First-principles data

[HSE06 + SOC] CsK2PdF5 in P4/mbm, n-type carriers (remark: The electrons are so heavy that they may hop rather than move in bands, which the calculation assumes): absolute Seebeck coefficient S(T = 300 K) at doping level N = 1e+18 cm⁻³ = -807 μV K⁻¹, absolute Seebeck coefficient S(T = 300 K) at doping level N = 1e+19 cm⁻³ = -608 μV K⁻¹, absolute Seebeck coefficient S(T = 300 K) at doping level N = 1e+20 cm⁻³ = -409 μV K⁻¹, absolute Seebeck coefficient S(T = 300 K) at doping level N = 1e+21 cm⁻³ = -204 μV K⁻¹
[HSE06 + SOC] AgCuCdSiSe4 in I-4: Seebeck coefficient at zero doping and T = 900 K = -529 μV K⁻¹
[r²SCAN+rVV10] suredaite (PbSnS3): Δa/a (%) per 1% ΔV/V = 0.60, percent change in lattice parameter b per 1% change in volume = 0.13, Δc/c_0 in percent at a ΔV/V_0 of 1% = 0.27
[r²SCAN+rVV10] Ca3SnTe4 in P4/mmm, at 300 K: 50% quantile of the κ_L-weighted phonon frequency distribution = 55 cm-1, 90% quantile of the κ_L-weighted phonon frequency distribution = 95 cm-1
[HSE06 + SOC] beta-NaVO3 in Pnma, holes (remark: The holes are so heavy that they may hop rather than move in bands, which the calculation assumes): absolute Seebeck coefficient S(T = 900 K) at doping level N = 1e+18 cm⁻³ = 904 μV K⁻¹, absolute Seebeck coefficient S(T = 900 K) at doping level N = 1e+19 cm⁻³ = 705 μV K⁻¹, absolute Seebeck coefficient S(T = 900 K) at doping level N = 1e+20 cm⁻³ = 507 μV K⁻¹, absolute Seebeck coefficient S(T = 900 K) at doping level N = 1e+21 cm⁻³ = 309 μV K⁻¹
[r²SCAN+rVV10] ThSnI6 in P-31c, at 300 K: phononic part of the thermal conductivity = 0.39 W/mK, isotope-pure lattice thermal conductivity (LTC) = 0.39 W/mK, lattice thermal conductivity at a grain size of 100 nm = 0.36 W/mK, thermal diffusivity due to phonons = 0.42 mm²/s, isochoric volumetric heat capacity = 0.94 MJ/(m³ K), C_v-weighted anharmonic phonon linewidth as % of frequency = 5.7
[r²SCAN] Ag2ZnSiO4 in Pc (remark: signs depend on the cell's orientation): ionic contribution to the Pockels coefficient r11 = 0.47 pm/V, ionic contribution to the Pockels coefficient r31 = -1.02 pm/V, ionic contribution to the Pockels coefficient r53 = -0.31 pm/V, ionic contribution to the Pockels coefficient r33 = -0.12 pm/V, ionic contribution to the Pockels coefficient r23 = -0.14 pm/V, ionic contribution to the Pockels coefficient r13 = -0.11 pm/V
[r²SCAN+rVV10] La2YScSe6 in P21/c, at 300 K: third- to second-order force ratio F_3/F_2 in percent at classical thermal displacements = 19, percentage contribution of four-phonon processes to the scattering of heat-carrying phonons = 14, percent of lattice heat conduction due to interband phonon tunneling = 18
[r²SCAN] TlIO3 in R3m: ε_∞ = 4.28, lattice contribution to the static dielectric constant = 20.0, refractive index = 2.07, birefringence = 0.159, R (below E_g) = 0.121, α_e = 11.6 Å³ per formula unit; vs expt.: TlIO3 (phase not stated): refractive index = 1.87 (at 532 nm, along c, 298 K)
[r²SCAN] Sr2Zr3O8 in C2/m: √⟨u²⟩ per Cartesian component for Sr at 298 K = 0.081 Å, √⟨u²⟩ per Cartesian component for Zr at 298 K = 0.071 Å, √⟨u²⟩ per Cartesian component for O at 298 K = 0.084 Å
[HSE06 + SOC] BaNiO3-type BaZrSe3, n-type carriers: peak relaxation-time-normalized power factor at 300 K = 5.4 ×10¹⁰ W/(m K² s), peak relaxation-time-normalized power factor at 600 K = 15 ×10¹⁰ W/(m K² s), peak relaxation-time-normalized power factor at 900 K = 26 ×10¹⁰ W/(m K² s)
[r²SCAN] CuV2O6 in C2/c: first moment of the normalized copper partial phonon density of states = 193 cm-1, first moment of the normalized vanadium partial phonon density of states = 401 cm-1, first moment of the normalized oxygen partial phonon density of states = 428 cm-1
[r²SCAN+U and HSE06] Ca2Mo3O8 in P-1: highest polar LO phonon frequency = 739 cm-1
[HSE06 + SOC] scheelite-type NaTcO4, p-type transport: absolute Seebeck coefficient S(T = 300 K) at doping level N = 1e+18 cm⁻³ = 755 μV K⁻¹, absolute Seebeck coefficient S(T = 300 K) at doping level N = 1e+19 cm⁻³ = 557 μV K⁻¹, absolute Seebeck coefficient S(T = 300 K) at doping level N = 1e+20 cm⁻³ = 360 μV K⁻¹, absolute Seebeck coefficient S(T = 300 K) at doping level N = 1e+21 cm⁻³ = 178 μV K⁻¹
[HSE06 + SOC] InSbS in Cm, n-type carriers: peak relaxation-time-normalized power factor at 300 K = 7.8 ×10¹⁰ W/(m K² s), peak relaxation-time-normalized power factor at 600 K = 28 ×10¹⁰ W/(m K² s), peak relaxation-time-normalized power factor at 900 K = 52 ×10¹⁰ W/(m K² s)
[r²SCAN] Mn2CrSe3S in Cm, at 300 K (remark: metallic, and in good metals electrons carry most of the heat; the lattice part leaves out scattering by electrons, so may be too high): phononic part of the thermal conductivity = 1.9 W/mK, isotope-pure lattice thermal conductivity (LTC) = 1.9 W/mK, lattice thermal conductivity at a grain size of 100 nm = 1.6 W/mK, thermal diffusivity due to phonons = 0.97 mm²/s, isochoric volumetric heat capacity = 1.97 MJ/(m³ K), C_v-weighted anharmonic phonon linewidth as % of frequency = 2.7
[r²SCAN] MgTiRh4Zn2 in P4/mmm: Δa/a (%) per 1% ΔV/V = 0.31, Δc/c_0 in percent at a ΔV/V_0 of 1% = 0.38
[r²SCAN] Ag7In in Fm-3m: average volume per atom = 17.8 Å3/atom
[r²SCAN+U] Sr2Ni(SeO3)3 in P-1, at 300 K: a-axis lattice thermal conductivity of a single 100 nm grain = 1.0 W/mK, κ_L along b in a single 100 nm grain = 0.97 W/mK, intragranular κ_lat along the c axis (grain size 100 nm) = 1.2 W/mK
[r²SCAN] Nb2Ru3Ge2 in R3m (remark: without LO-TO splitting): highest optical phonon frequency at Γ = 249 cm-1
[HSE] CoCrS3 in P21/m: ε_∞ = 11.3, refractive index = 3.37, birefringence = 0.466, R (below E_g) = 0.294, α_e = 15.1 Å³ per formula unit
[r²SCAN] NaScSi2O6 in C2/c: √⟨u²⟩ per Cartesian component for Na at 298 K = 0.124 Å, √⟨u²⟩ per Cartesian component for Sc at 298 K = 0.066 Å, √⟨u²⟩ per Cartesian component for Si at 298 K = 0.064 Å, √⟨u²⟩ per Cartesian component for O at 298 K = 0.083 Å
[r²SCAN+U] CsMnF4 in P4/n: phonon cut-off frequency ν_max = 687 cm-1, maximum ω_LO(Γ) = 678 cm-1, phonon band center = 240 cm-1, Debye temperature θ_D from the average phonon frequency = 460 K, largest gap in the phonon spectrum = 48 cm-1, zero-point energy correction = 44.6 meV atom⁻¹
[r²SCAN and r²SCAN+rVV10] InSnO2F in P4mm: ε_∞ = 4.49, lattice contribution to the static dielectric constant = 26.1, refractive index = 2.12, birefringence = 0.082, R (below E_g) = 0.129, α_e = 9.75 Å³ per formula unit
[r²SCAN] pyrochlore Dy2Tc2O7: vibrational free energy F_vib at T = 50 K = 64 meV atom⁻¹, vibrational free energy F_vib at T = 100 K = 62 meV atom⁻¹, vibrational free energy F_vib at T = 200 K = 53 meV atom⁻¹, vibrational free energy F_vib at T = 298 K = 35 meV atom⁻¹, vibrational free energy F_vib at T = 600 K = -54 meV atom⁻¹, vibrational free energy F_vib at T = 1000 K = -228 meV atom⁻¹
[r²SCAN] Mg2PdO4 in Imma: phonon cut-off frequency ν_max = 717 cm-1, maximum ω_LO(Γ) = 717 cm-1, phonon band center = 409 cm-1, Debye temperature θ_D from the average phonon frequency = 784 K, largest gap in the phonon spectrum = 0 cm-1, zero-point energy correction = 76.0 meV atom⁻¹
[r²SCAN] SrMnN2 in P21/c, at 300 K: phononic part of the thermal conductivity = 2.5 W/mK, isotope-pure lattice thermal conductivity (LTC) = 2.5 W/mK, lattice thermal conductivity at a grain size of 100 nm = 2.0 W/mK, thermal diffusivity due to phonons = 1.1 mm²/s, isochoric volumetric heat capacity = 2.30 MJ/(m³ K), C_v-weighted anharmonic phonon linewidth as % of frequency = 3.2
[HSE06 + SOC] YCuS2 in P212121, n-type carriers: absolute Seebeck coefficient S(T = 600 K) at doping level N = 1e+18 cm⁻³ = -528 μV K⁻¹, absolute Seebeck coefficient S(T = 600 K) at doping level N = 1e+19 cm⁻³ = -333 μV K⁻¹, absolute Seebeck coefficient S(T = 600 K) at doping level N = 1e+20 cm⁻³ = -161 μV K⁻¹, absolute Seebeck coefficient S(T = 600 K) at doping level N = 1e+21 cm⁻³ = -90 μV K⁻¹
[r²SCAN+rVV10] Rb2WS4 in Pnma, at 300 K: phononic part of the thermal conductivity = 0.42 W/mK, isotope-pure lattice thermal conductivity (LTC) = 0.42 W/mK, lattice thermal conductivity at a grain size of 100 nm = 0.38 W/mK, thermal diffusivity due to phonons = 0.33 mm²/s, isochoric volumetric heat capacity = 1.27 MJ/(m³ K), C_v-weighted anharmonic phonon linewidth as % of frequency = 6.5
[r²SCAN] CeSF in P4/nmm: computed E_gap = 0.15 eV; vs expt.: optical gap = 2.08 eV (at an unstated temperature, by optical spectroscopy)
[r²SCAN+U and HSE06] Y3VO5(OH)3 in P21/m: static ε_r = 12.3
[HSE06 + SOC] Au2AsP2 in C2/m: conductivity-to-relaxation-time ratio (undoped, most conductive direction, 300 K) = 4.2 ×10¹⁸ per Ω m s, conductivity-to-relaxation-time ratio (undoped, most conductive direction, 600 K) = 8.9 ×10¹⁸ per Ω m s, conductivity-to-relaxation-time ratio (undoped, most conductive direction, 900 K) = 15 ×10¹⁸ per Ω m s, undoped conductivity-to-relaxation-time ratio in the second most conductive principal direction at 300 K = 0.91 ×10¹⁸ per Ω m s, undoped conductivity-to-relaxation-time ratio in the second most conductive principal direction at 600 K = 2.2 ×10¹⁸ per Ω m s, undoped conductivity-to-relaxation-time ratio in the second most conductive principal direction at 900 K = 3.9 ×10¹⁸ per Ω m s